Computed values

PBEsol+DMFT predicts that a sheet of NbSe2Cl2 (+2% uniaxial strain in its plane, at right angles to a shortest lattice vector, other dimensions held) has a highest long-lived on-site d-electron moment in the paramagnetic (PM) phase of 0.000 Bohr magnetons and a max. instantaneous d moment of 1.579 Bohr magnetons.
DFT-LDA gives tetragonal VMnAl₂ (P4/mmm, #123) a net magnetization of 0.5 μB per atom.
r²SCAN predicts that tetragonal SrCoCuGa₂ (P4/mmm, #123) has a cell volume per atom of 19 Å^3/atom.
GGA-PBEsol predicts that CsCl-type PbS (at 6 GPa) has a theoretical band-gap energy of 0.0 eV. In the lab, PbS (Fm-3m) at ambient pressure shows a band gap of 0.4 eV (bulk).
MACE-MPA-0 (machine-learned potential) gives Eu2MnH6 (P-3m1) a bulk modulus of 44 GPa.
SevenNet-l3i5+D3(BJ) (machine-learned potential) gives trigonal BiTeF (P3m1, #156) a C44 of 15.69 GPa and a Poisson's ratio νH in the Hill approximation of 0.334.
HSE gives tetragonal BaMg₂Au₂ (I4/mmm, #139) (+1.5% uniaxial strain along [001], other dimensions held) a density of states within about 0.2 eV of the Fermi energy of 0.368 states/eV per atom.
HSE predicts that triclinic B₅P₂AsSb₂ (P1, #1) (P1 order with 44% unlike pairs) has a theoretical band-gap energy of 1.5 eV.
MACE-MPA-0 (machine-learned potential) predicts that rhombohedral CrTi₂MoN₄ (R3m, #160) has a lowest zone-center optical phonon frequency (negative if imaginary) of 78.01 1/cm.
r2SCAN+rVV10 gives orthorhombic SnSSe (Ima2, #46) a theoretical band-gap energy of 2.0 eV. When SnSSe (alloy, P-3m1) is measured, the band gap is 1.59 eV (nanostructure, diffuse reflectance).
optB88-vdW predicts that cubic CO₂ (Pa-3, #205) has an arithmetic mean of the Voigt and Reuss shear moduli of 6.14 GPa, a Young's modulus (Voigt–Reuss–Hill average) of 15.95 GPa, a relative energy vs. the Cmce polymorph of -7.31 meV atom⁻¹ and a Poisson's ratio νH in the Hill approximation of 0.299. As measured, CO2 (Pa-3) has a Young's modulus of 13.12 GPa (solid, 80 K) and a Poisson's ratio of 0.26 (80 K).
PET-MAD-S 1.6 (machine-learned potential) predicts that orthorhombic In₄NP₂As (Pmm2, #25) (remark: without LO-TO splitting) has a highest Γ-point phonon frequency of 485 1/cm.
evGW0@r2SCAN gives PbSnMgSe3 (Imm2) a theoretical band-gap energy of 0.8 eV.
SevenNet-l3i5 (machine-learned potential) gives Ta2Pt2AlIn (P-4m2) a bulk modulus of 156 GPa.
GGA-PBEsol gives Pd2AuSn (P4/mmm) a density of states within about 0.2 eV of the Fermi energy of 0.630 states/eV per atom, a mean magnitude of the group velocity on the Fermi surface of 4.430 10⁵ m/s, an arithmetic mean of the Voigt and Reuss shear moduli of 37.02 GPa, a Young's modulus (Voigt–Reuss–Hill average) of 103.4 GPa, a C11 of 207.4 GPa and a C12 of 133.7 GPa.
v2-sregTM gives SrSnTi2O6 (R3) (on the lattice of SrSnHf2O6) (remark: doubtful) a me* of 3.84 m_e.
DFT-LDA predicts that MnNi5Al (P4/mmm) (remark: not the ground state) has a net magnetization of 0.0 μB per atom.
MACE-MPA-0 (machine-learned potential) predicts that tetragonal V₅MoRu₄ (P4/mmm, #123) has an arithmetic mean of the Voigt and Reuss shear moduli of 77.82 GPa, a Young's modulus (Voigt–Reuss–Hill average) of 210.5 GPa, a C11 of 318.3 GPa, a C12 of 210.7 GPa, a C13 of 187.4 GPa and a C33 of 328.5 GPa.
optB86b-vdW predicts that Co3CuAl4 (P3m1) (on the lattice of Co3CuIn4) (remark: doubtful: a control may not isolate what it is meant to, or may not be quite as described) has a net magnetization of 0.5 μB per atom.
r2SCAN+rVV10 gives monoclinic PbS₂O₈ (C2/m, #12) a me* of 1.05 m_e.
HSE predicts that CaSnC2O6 (R-3) (+3% biaxial strain in the (0001) plane, other dimensions held) has a theoretical band-gap energy of 4.9 eV.
MVS predicts that rhombohedral FeNiF₆ (R-3, #148) (on the lattice of FePdF6) has a theoretical band-gap energy of 0.0 eV.
r2SCAN+D3(BJ) gives C7H5I2NO2 (P-1) a ρ of 2.852 g/cm3, a mean nearest-neighbour (NN) spacing of 1.262 Å, a lattice parameter along the a axis of 4.418 Å, a lattice parameter b of 9.106 Å, a c-axis lattice parameter of 11.95 Å and a mean first-shell distance ⟨R⟩ for the I site of 2.096 Å.
PET-OMat-S (machine-learned potential) predicts that tetragonal Rb₃MnCl₅ (I4/mcm, #140) has a bulk modulus of 12 GPa.
HSE predicts that cubic BiTe (Fm-3m, #225) (+1.5% biaxial strain in the (001) plane) has a theoretical band-gap energy of 0.0 eV.
PET-OMAD-S (machine-learned potential) predicts that cubic Cu₆PbWSe₈ (F-43m, #216) (remark: without LO-TO splitting) has a highest Γ-point phonon frequency of 286 1/cm.
BEEF-vdW gives hexagonal Ta₄ZnSnC₂ (P-6m2, #187) (remark: doubtful: it includes the strain energy of another functional's geometry) a formation energy per atom of -0.3 eV/atom.
HSE03 gives orthorhombic Co₂Ag₃Ir₃ (Amm2, #38) (on the lattice of Co2Ag3Cu3) a theoretical band-gap energy of 0.0 eV.
rigid-ion Morse (force field) predicts that Sr3CaO4 (Cmmm) has a bulk modulus of 84 GPa.
PBEsol+DMFT predicts that trigonal NbSeS (P-3m1, #164) (P-3m1 order with 12% unlike pairs) has a highest long-lived on-site d-electron moment in the paramagnetic (PM) phase of 0.155 Bohr magnetons, a max. instantaneous d moment of 1.706 Bohr magnetons and a ratio of the quasiparticle effective mass to the band mass of 1.118.
DD-PBE0 predicts that Pb3Te2Br2 (C2/m) has a theoretical band-gap energy of 1.5 eV.
GGA-PBEsol predicts that delafossite CuInO₂ (-1% uniaxial strain along [1-100]) has a theoretical band-gap energy of 0.4 eV.